cubic aluminum arsenide by MS2 -> polycrystalline shear modulus G 45.3 GPa, Young's modulus of a randomly oriented polycrystal 114 GPa, Poisson's ratio (polycrystalline average) 0.255, elastic tensor component C11 119 GPa, elastic tensor component C12 56.8 GPa, elastic tensor component C13 56.8 GPa [experiment: shear modulus = 44 GPa, Young's modulus = 116 GPa, Poisson's ratio = 0.27, C11 = 119.3 GPa (zinc blende, 300 K), C12 = 57.5 GPa (zincblende)]
hexagonal close-packed technetium by HSE06+D3 -> polycrystalline shear modulus G 144 GPa, Young's modulus of a randomly oriented polycrystal 383 GPa, Poisson's ratio (polycrystalline average) 0.327, elastic tensor component C11 592 GPa, elastic tensor component C12 299 GPa, elastic tensor component C13 215 GPa [experiment: shear modulus = 122 GPa (hcp, polycrystal, 298 K), Young's modulus = 328 GPa (hcp, polycrystal, 78 K), Poisson's ratio = 0.31 (hcp)]
bismuth zinc oxyborate (Bi₂ZnB₂O₇) in Pba2 by vdW-DF2 -> polycrystalline shear modulus G 43.8 GPa, Young's modulus of a randomly oriented polycrystal 113 GPa, Poisson's ratio (polycrystalline average) 0.288, elastic tensor component C11 152 GPa, elastic tensor component C12 56.0 GPa, elastic tensor component C13 58.7 GPa
delta3-molybdenum mononitride by PBE -> polycrystalline shear modulus G 211 GPa, Young's modulus of a randomly oriented polycrystal 522 GPa, Poisson's ratio (polycrystalline average) 0.238, elastic tensor component C11 534 GPa, elastic tensor component C12 185 GPa, elastic tensor component C13 217 GPa [experiment: shear modulus = 190 GPa (ultrasonic sound velocities)]
zinc-blende ZnSe in F4̄3m by LAK -> polycrystalline shear modulus G 31.6 GPa, Young's modulus of a randomly oriented polycrystal 81.0 GPa, Poisson's ratio (polycrystalline average) 0.281, elastic tensor component C11 86.3 GPa, elastic tensor component C12 49.3 GPa, elastic tensor component C13 49.3 GPa [experiment: shear modulus = 29.1 GPa, Young's modulus = 70.3 GPa (polycrystal, CVD), Poisson's ratio = 0.29, C11 = 90.09 GPa (single crystal, 298 K), C12 = 48.8 GPa (cubic ZnS structure)]
η-TiNi₃ in P6₃/mmc by r²SCAN+D4 -> polycrystalline shear modulus G 110 GPa, Young's modulus of a randomly oriented polycrystal 283 GPa, Poisson's ratio (polycrystalline average) 0.284, elastic tensor component C11 378 GPa, elastic tensor component C12 151 GPa, elastic tensor component C13 126 GPa
wurtzite zinc oxide in P6₃mc by LAK -> polycrystalline shear modulus G 44.5 GPa, Young's modulus of a randomly oriented polycrystal 121 GPa, Poisson's ratio (polycrystalline average) 0.363, elastic tensor component C11 204 GPa, elastic tensor component C12 120 GPa, elastic tensor component C13 111 GPa [experiment: shear modulus = 46.8 GPa (zincite, 298 K, isotropic average), Young's modulus = 126 GPa (wurtzite, Voigt average from measured single-crystal stiffnesses), Poisson's ratio = 0.351 (ceramic, 298 K, 0.5% porosity), C11 = 209.7 GPa (single crystal), C12 = 121.1 GPa (single crystal, 300 K), C13 = 105.1 GPa (single crystal)]
Ti3SiC2 in P63/mmc by revPBE -> polycrystalline shear modulus G 135 GPa, Young's modulus of a randomly oriented polycrystal 324 GPa, Poisson's ratio (polycrystalline average) 0.196, elastic tensor component C11 352 GPa, elastic tensor component C12 86.0 GPa, elastic tensor component C13 95.6 GPa [experiment: shear modulus = 144 GPa (polycrystal, 298 K, resonant ultrasound spectroscopy), Young's modulus = 320 GPa (approximate value), Poisson's ratio = 0.2 (polycrystal)]
iron chromite (FeCr₂O₄) in Fd3̄m by RPBE -> polycrystalline shear modulus G 66.3 GPa, Young's modulus of a randomly oriented polycrystal 175 GPa, Poisson's ratio (polycrystalline average) 0.321, elastic tensor component C11 226 GPa, elastic tensor component C12 131 GPa, elastic tensor component C13 131 GPa [experiment: shear modulus = 104.9 GPa (chromite, spinel, single crystal, 298 K), C11 = 322 GPa (chromite, spinel, single crystal, 298 K), C12 = 143.7 GPa (chromite, single crystal, 298 K)]
calcite CaCO3 in R-3c by B3LYP -> polycrystalline shear modulus G 34.3 GPa, Young's modulus of a randomly oriented polycrystal 89.6 GPa, Poisson's ratio (polycrystalline average) 0.306, elastic tensor component C11 153 GPa, elastic tensor component C12 58.4 GPa, elastic tensor component C13 53.2 GPa [experiment: shear modulus = 32 GPa (calcite), Young's modulus = 84.3 GPa (calcite), Poisson's ratio = 0.31 (calcite), C11 = 137.4 GPa (calcite, single crystal, 298 K), C12 = 53.9 GPa (calcite), C13 = 53.32 GPa (calcite, single crystal, 348 K)]
niobium tin carbide MAX phase by r²SCAN+rVV10 -> polycrystalline shear modulus G 86.3 GPa, Young's modulus of a randomly oriented polycrystal 223 GPa, Poisson's ratio (polycrystalline average) 0.289, elastic tensor component C11 269 GPa, elastic tensor component C12 107 GPa, elastic tensor component C13 141 GPa [experiment: Young's modulus = 216 GPa (211 MAX phase)]
CaCu5-type lanthanum pentanickel by rVV10 -> polycrystalline shear modulus G 57.3 GPa, Young's modulus of a randomly oriented polycrystal 151 GPa, Poisson's ratio (polycrystalline average) 0.315, elastic tensor component C11 201 GPa, elastic tensor component C12 108 GPa, elastic tensor component C13 88.2 GPa [experiment: shear modulus = 59.2 GPa (ultrasound), Young's modulus = 162.8 GPa (0 K, resonant ultrasound), Poisson's ratio = 0.31 (ultrasound), C11 = 190 GPa (hexagonal), C12 = 96.9 GPa (hexagonal), C13 = 84.8 GPa (hexagonal)]
monazite neodymium phosphate by rev-vdW-DF2 -> polycrystalline shear modulus G 60.6 GPa, Young's modulus of a randomly oriented polycrystal 156 GPa, Poisson's ratio (polycrystalline average) 0.287, elastic tensor component C11 263 GPa, elastic tensor component C12 68.6 GPa, elastic tensor component C13 71.7 GPa [experiment: shear modulus = 63 GPa (polycrystal), Young's modulus = 157 GPa (polycrystal)]
potassium (K) in Im3̄m by r2SCAN -> polycrystalline shear modulus G 1.17 GPa, Young's modulus of a randomly oriented polycrystal 3.15 GPa, Poisson's ratio (polycrystalline average) 0.351, elastic tensor component C12 3.3 GPa, elastic tensor component C13 3.3 GPa, elastic tensor component C44 2.5 GPa [experiment: shear modulus = 1.3 GPa (bcc), Young's modulus = 3.6 GPa (bcc), Poisson's ratio = 0.35 (bcc, 298 K, annealed), C12 = 3.14 GPa (bcc, single crystal, 298 K), C44 = 1.9 GPa (bcc, 298 K)]
Ti₂CS in P6₃/mmc by optB86b-vdW -> polycrystalline shear modulus G 139 GPa, Young's modulus of a randomly oriented polycrystal 335 GPa, Poisson's ratio (polycrystalline average) 0.203, elastic tensor component C11 344 GPa, elastic tensor component C12 102 GPa, elastic tensor component C13 109 GPa [experiment: shear modulus = 125 GPa (211 MAX phase), Young's modulus = 290 GPa (hexagonal 211 MAX phase, ceramic, 300 K, ultrasonic echo-pulse), Poisson's ratio = 0.16 (ultrasonic pulse-echo sound velocities)]
cesium manganese bromide (CsMnBr₃) in P6₃/mmc by PBE+U -> polycrystalline shear modulus G 3.48 GPa, Young's modulus of a randomly oriented polycrystal 9.45 GPa, Poisson's ratio (polycrystalline average) 0.357, elastic tensor component C11 19.1 GPa, elastic tensor component C12 6.9 GPa, elastic tensor component C13 3.9 GPa
A15 trivanadium silicide in Pm3̄n by r2SCAN -> polycrystalline shear modulus G 86.4 GPa, Young's modulus of a randomly oriented polycrystal 227 GPa, Poisson's ratio (polycrystalline average) 0.316, elastic tensor component C11 336 GPa, elastic tensor component C12 141 GPa, elastic tensor component C13 141 GPa [experiment: Young's modulus = 213 GPa (ultrasonic), Poisson's ratio = 0.298, C11 = 233.6 GPa (single crystal, 77 K, ultrasonic), C12 = 151 GPa (A15, single crystal, 77 K)]
cesium tetrachlorocuprate (Cs₂CuCl₄) in Pnma by r²SCAN+U+rVV10 -> polycrystalline shear modulus G 6.37 GPa, Young's modulus of a randomly oriented polycrystal 17.0 GPa, Poisson's ratio (polycrystalline average) 0.332, elastic tensor component C11 30.5 GPa, elastic tensor component C12 8.0 GPa, elastic tensor component C13 12.5 GPa
alpha-arsenic telluride by PBE -> polycrystalline shear modulus G 11.0 GPa, Young's modulus of a randomly oriented polycrystal 26.4 GPa, Poisson's ratio (polycrystalline average) 0.195, elastic tensor component C11 14.2 GPa, elastic tensor component C12 4.5 GPa, elastic tensor component C13 1.5 GPa
α-titanium by r²SCANh -> polycrystalline shear modulus G 66.5 GPa, Young's modulus of a randomly oriented polycrystal 169 GPa, Poisson's ratio (polycrystalline average) 0.272, elastic tensor component C11 213 GPa, elastic tensor component C12 84.4 GPa, elastic tensor component C13 76.5 GPa [experiment: shear modulus = 43.8 GPa (293 K), Young's modulus = 116 GPa (ultrasonic pulse-echo), Poisson's ratio = 0.34 (hcp), C11 = 162.4 GPa (hcp, single crystal, 298 K), C12 = 92 GPa (hcp), C13 = 69 GPa (hcp, single crystal, 298 K)]
cubic SrTiO3 in Pm-3m by PBE0 -> polycrystalline shear modulus G 125 GPa, Young's modulus of a randomly oriented polycrystal 309 GPa, Poisson's ratio (polycrystalline average) 0.235, elastic tensor component C11 358 GPa, elastic tensor component C12 113 GPa, elastic tensor component C13 113 GPa [experiment: shear modulus = 116.8 GPa, Young's modulus = 285 GPa, Poisson's ratio = 0.236, C11 = 315.6 GPa (cubic, single crystal, 298 K), C12 = 102.5 GPa (cubic perovskite, single crystal, 295 K)]
α-ferric oxide by HSE06 -> polycrystalline shear modulus G 94.0 GPa, Young's modulus of a randomly oriented polycrystal 247 GPa, Poisson's ratio (polycrystalline average) 0.313, elastic tensor component C11 371 GPa, elastic tensor component C12 176 GPa, elastic tensor component C13 142 GPa [experiment: shear modulus = 93 GPa (trigonal, polycrystal, 293 K), Young's modulus = 228 GPa (298 K), Poisson's ratio = 0.318 (hematite, sample density 5.007 g/cm3, from sound velocities), C11 = 355.9 GPa (single crystal, 298 K, ultrasonic)]
α-strontium by PBE+D3 -> polycrystalline shear modulus G 7.15 GPa, Young's modulus of a randomly oriented polycrystal 18.0 GPa, Poisson's ratio (polycrystalline average) 0.260, elastic tensor component C11 15.2 GPa, elastic tensor component C12 11.2 GPa, elastic tensor component C13 11.2 GPa [experiment: shear modulus = 6.08 GPa (fcc, 298 K, annealed), Young's modulus = 15.69 GPa (fcc), Poisson's ratio = 0.28 (α (A1), 298 K), C11 = 17 GPa (from measured phonon spectra), C12 = 9.9 GPa (single crystal, 298 K)]
rock-salt sodium iodide by r²SCAN0 -> polycrystalline shear modulus G 10.0 GPa, Young's modulus of a randomly oriented polycrystal 25.1 GPa, Poisson's ratio (polycrystalline average) 0.253, elastic tensor component C11 35.0 GPa, elastic tensor component C12 7.9 GPa, elastic tensor component C13 7.9 GPa [experiment: shear modulus = 8.59 GPa (NaCl structure, polycrystal, 298 K, Voigt-Reuss-Hill average of single-crystal constants, from single-crystal elastic constants), Young's modulus = 22 GPa, Poisson's ratio = 0.27 (cubic, 293 K, polycrystal average from single-crystal data), C11 = 30.25 GPa, C12 = 9.12 GPa (single crystal, 300 K)]